DFT results

Calculations on Bi2Se3 (P21/m) with r2SCANh+SOC yield a computed Eg of 0.98 eV. When Bi2Se3 (tetradymite, R-3m) is measured, the band gap is 0.27 eV (298 K).

Calculations on orthorhombic tridymite (SiO2) (C2221, no. 20) (under an applied pressure of 4.5 GPa) with HSE yield a volume of 13.1 Å3/atom. Experimentally, SiO2 (C2221) at ambient pressure has a volume of 15.08 Å³/atom (diffraction).